Calculated properties

Calculations on Ac3N2 [R-3m] with r²SCAN+rVV10 yield a cell volume per atom of 25.8 Å³ per atom.
With r2SCAN meta-GGA, we obtain for Ba3FeW2O12 [C2/c] a cell volume per atom of 16.4 Å³ per atom.
Calculations on spinel MgV2O4 [Fd-3m] with r2SCAN meta-GGA yield a cell volume per atom of 10.6 Å³ per atom. In the lab, it shows a volume of 10.66 Å³/atom (diffraction).
With r2SCAN meta-GGA, we obtain for MgTaN2 [P63/mmc] a cell volume per atom of 10.3 Å³ per atom.
With r2SCAN meta-GGA, we obtain for La2YB3O9 [C2/c] a cell volume per atom of 12.0 Å³ per atom.
With HSEsol, we obtain for Ag4PbMg7Ga4Se16 [P1] a cell volume per atom of 25.4 Å³ per atom.
Calculations on Ca7GdOF15 [P-6m2] with r2SCAN meta-GGA yield a cell volume per atom of 11.9 Å³ per atom.
Calculations on MgMo2O5 [Cmcm] with r²SCAN+U yield a cell volume per atom of 12.6 Å³ per atom.